At the SCAN level, Ca2PdCuP2 (space group P-6m2, no. 187) shows a computed energy band gap of 0.0 eV.

At the r²SCAN level, Mo3Ru3AgAl (space group Pmm2, no. 25) shows a B0 of 231 GPa.

At the r²SCAN level, Fe2Pt3Pd7 (space group C2/m) shows a mean bond length between the Pd site and its 12 nearest neighbours of 2.749 Å.

At the r²SCAN level, Sr2Pd4As3 (space group I-4m2, no. 119) (at 4 GPa) shows a volume change of -3.850 %.

At the HSEsol level, NpGa3 (space group P4/mmm, no. 123) (+2.25% strain applied along the [110] axis) (remark: not the ground state) shows an electronic density of states near the Fermi level (within about 0.4 eV) of 0.343 states/eV per atom and a maximum spin magnetic moment on a single atom of 3.512 Bohr magnetons. As measured, unstrained NpGa3 (Pm-3m) has an ordered moment of 1.56 μB (polycrystal, for Np, 237Np Mössbauer hyperfine field).

At the PET-MAD-S 1.6 (machine-learned potential) level, Sc6As4SeS (space group C2, no. 5) shows a formation energy from the elements of -1.8 eV per atom.

According to rev-vdW-DF2, SiF4 (space group I-43m) (at 2 GPa) has a volume per atom of 14 Å^3/atom.

According to HSEsol, Pt6Mn5Cu (space group C2/m) (remark: not the ground state) has an electronic density of states near the Fermi level (within about 0.4 eV) of 0.318 states/eV per atom, a DOS spin polarization near EF of -18.90 % and a maximum spin magnetic moment on a single atom of 4.308 Bohr magnetons.